Within RPBE, a sheet of CuSnO2 (+1.6% biaxial strain in its plane) is found to have a lowest optical-branch frequency at the BZ center (negative for an imaginary mode) of 144.7 1/cm. Within GGA-PBE, PW (space group F-43m) is found to have a formation energy from the elements of 0.57 eV atom⁻¹. Within r2SCAN meta-GGA, Gd$_2$O$_3$ (space group P-3m1) (on the lattice of La2O3) is found to have a computed bandgap energy of 3.72 eV. Experiment gives unstrained Gd2O3 (Ia-3) a band gap of 5.4 eV (at an unstated temperature). Within MACE-MPA-0 (machine-learned potential), Ni$_5$Pd$_3$ (space group I4/mmm) (-0.5% biaxial strain in the (001) plane) is found to have a cell volume per atom of 12.7 Å³/atom. Within WC, CrTe$_3$Zn$_2$ (space group Imm2) (at 6 GPa) is found to have a density of states N(E) averaged over approximately E$_F$ ± 0.2 eV of 0.355 states/eV per atom, a spin polarization ratio near the Fermi energy of 100 % and a largest local magnetic moment (spin contribution) of 3.295 Bohr magnetons. Sn9Pb3O16 (space group C222) was studied in PW91 (remark: doubtful: the gap is so narrow that the bands may be inverted), where its conduction-band effective mass equals 0.26 m_0. ordered Ta$_5$Ge$_{1.5}$Si$_{1.5}$ (space group Fmm2) (+3% uniaxial strain along [001], other dimensions held) was studied in PET-OMat-S (machine-learned potential), where its total energy per atom referenced to zero strain equals 16.26 meV atom⁻¹ and its σ (uniaxial, tension positive) equals 10.19 GPa. BIr$_6$ScTa (space group F-43m) was studied in GGA-PBEsol, where its density of states N(E) averaged over approximately E$_F$ ± 0.2 eV equals 0.376 states/eV per atom. Within rev-vdW-DF2, GeS$_2$Sr (space group Pmc2$_1$) is found to have a theoretical density of 4.023 g/cm^3, a mean nearest-neighbour distance of 2.528 Å, a cell length a of 4.086 Å, a b of 4.099 Å, a cell length c of 11.06 Å and a Sr-site bond length averaged over the 8 nearest neighbours of 3.089 Å. 2H-CuInO$_2$ (space group P6$_3$/mmc) (+2% uniaxial strain along [0001]) was studied in HSE06 hybrid DFT, where its computed bandgap energy equals 1.59 eV. Within MACE-MPA-0 (machine-learned potential), C$_4$Nb$_2$RuW (space group Pmm2) is found to have a lowest optical-branch frequency at the BZ center (negative for an imaginary mode) of 72.16 1/cm. Within DFT-LDA, AgNiAsCl (space group R3m) is found to have a formation energy from the elements of -0.19 eV atom⁻¹.